DFT results

Li7Sr8Mg3Ga8Al14N31 (P1, triclinic) | DFT (r2SCAN) | ΔE_f: -1.09 eV atom⁻¹
BiGaO3 (R3c, rhombohedral) | r²SCANh | ΔE_f: -1.64 eV atom⁻¹
(001) Ti6Ge5 surface (Ibam, orthorhombic) | DFT (r2SCAN) | work function: 3.55 eV
K2SmP2S7 (C2, monoclinic) | r²SCAN+rVV10 (remark: 4f moments left out) | magnetization M: 0.00 Bohr magnetons per atom
LiCuSnS3 (Cc, monoclinic) | DFT (r2SCAN) | mean atomic volume: 21.0 Å^3/atom
inverse spinel NiAl2O4 (Imma, orthorhombic) | hybrid DFT (HSE06) | calculated band gap E_g: 5.08 eV [lab value: NiAl2O4 (spinel, Fd-3m): optical gap 3.34 eV (ceramic, 298 K, direct-transition plot, UV-Vis absorption)]
Ca2Si3O8 (P21/c) | HSEsol | calculated band gap E_g: 6.22 eV
Ca3PbS4 (P2_1/m, monoclinic) | DFT (r2SCAN) | mean atomic volume: 24.1 Å^3/atom
Ra3Mo2O9 (Cm, monoclinic) | r²SCAN+U | ΔE_f: -2.64 eV atom⁻¹
Na15Al17Se32 (P1) | hybrid DFT (HSE06) | calculated band gap E_g: 2.29 eV
Lu2Al2S2F7 (I4/mmm, tetragonal) | DFT (r2SCAN) | mean atomic volume: 14.8 Å^3/atom
MnTi2N3 (P-3m1) | r²SCAN, Reuss's bound at 300 K | r2SCAN Reuss-averaged bulk modulus at 300 K: 223.0 GPa
KH2S3 (P-1, triclinic) | DFT (r2SCAN) | shear modulus μ: 3 GPa | elastic modulus (E): 8 GPa
LiCaAs (P63/mmc) | r²SCAN+rVV10 | energy relative to the most stable decomposition products: 27 meV per atom
BaMg2Sb2 (P-3m1, trigonal) | DFT (r2SCAN) | mean atomic volume: 32.6 Å^3/atom [lab value: volume 31.92 Å³/atom (diffraction)]
Tl2HfO3 (Cmc2_1, orthorhombic) | DFT (r2SCAN) | ΔE_f: -2.11 eV atom⁻¹